Simulation summary

Formula; Symmetry; Theory; Calculated bandgap [eV]; measured
zinc blende GaSb; -; HSE; 0.88; band gap 0.67 eV (zincblende, 300 K)
orthorhombic Zn2BaAs2; -; HSE; 0.72; Zn2BaAs2 (tetragonal ThCr2Si2-type (beta), I4/mmm): band gap 0.23 eV (ceramic, four-probe dc conductivity)
Nb3O; No. 167; r²SCAN; 0.00; -
MnMgTe2; No. 115; HSE; 3.23; -
LiCa3RuO6; R-3c; HSE; 2.85; -
Ga2Si2O7; P21/c; GW (G₀W₀@HSE06); 7.60; -
GaInN2; No. 122; HSE; 1.53; In0.5Ga0.5N (alloy, wurtzite, P63mc): band gap 1.75 eV (film, 295 K, optical absorption)
BeMg2N2; No. 139; HSE; 1.99; -
Sr2IrO5; Pna21; HSE; 2.13; -
PaNa3F8; No. 139; HSE; 6.63; -
CrP3O9; No. 9; HSE; 5.14; -
BeGeN2; No. 33; HSE; 5.00; BeGeN2 (Pmc21): band gap 4.9 eV (powder, diffuse reflectance)